Simulation summary

DFT-PBE run on MgZnGe₂O₆ (space group #26) finished: formation energy = -1.75 eV per atom
DFT-PBE run on Ta₂O₅ (space group #139) finished: volume = 19.2 Å³ per atom [lab value: Ta2O5 (Pmmm): volume 12.73 Å³/atom (diffraction)]
DFT-PBEsol run on SiCO4 (space group C2) finished: lattice constant a = 8.915 Å, lattice constant b = 5.211 Å, lattice constant c = 6.972 Å, density = 2.138 g/cm³, mean distance to the nearest neighbour = 1.407 Å, β of the conventional cell = 93.11 °
DFT (LDA) run on LiMnS₂ (space group #12) (remark: not the ground state; doubtful: it includes the strain energy of another functional's geometry) finished: formation energy = -1.04 eV per atom
DFT-PBE run on LiRuIn₂ (space group #225) finished: volume = 17.3 Å³ per atom [lab value: volume 16.69 Å³/atom (diffraction)]
DFT-PBE run on ScAlN2 (space group P3m1), +3% biaxial strain in the (0001) plane (remark: without LO-TO splitting) finished: highest zone-center phonon frequency = 622 cm⁻¹
PET-MAD-S 1.6+D3(BJ) (machine-learned potential) run on TiO₂ (space group #137) finished: volume = 9.8 Å³ per atom [lab value: TiO2 (P42/mnm): volume 10.41 Å³/atom (diffraction)]
DFT-PBEsol run on MnP-type NiSi (space group #62), uniaxial strain ∥ [010]: +1%, transverse dimensions constant finished: mean distance to the nearest neighbour = 2.271 Å, shortest distance from Ni to its first shell of neighbours = 2.271 Å, longest distance from Ni to its first shell of neighbours = 2.673 Å
DFT-PBE run on La₂YAl₃O₉ (space group #123) (remark: without LO-TO splitting) finished: highest zone-center phonon frequency = 791 cm⁻¹
CHGNet 0.3.0 (machine-learned potential) run on PbCdS₂ (space group #156), at 1.5 gigapascals finished: volume = 28.7 Å³ per atom
DFT-r2SCAN run on Sr4ZrHf3O12 (space group Pmmm), at 2 GPa finished: volume = 13.8 Å³ per atom
PW91 run on cubic perovskite SrMoO₃ finished: density of states within about 0.2 eV of the Fermi level = 0.379 states/eV per atom
rev-vdW-DF2 run on SrSnO₂ (space group #99) finished: volume = 16.9 Å³ per atom
DFT-r2SCAN run on InB₅P₆ (space group #8) (remark: doubtful: it includes the strain energy of another functional's geometry) finished: formation energy = -0.19 eV per atom
PET-OMat-S (machine-learned potential) run on YScO₃ (space group #221) finished: volume = 13.0 Å³ per atom
DFT-HSE06 run on Sr2ScBiO6 (space group P4/mmm) finished: computed band gap = 0.89 eV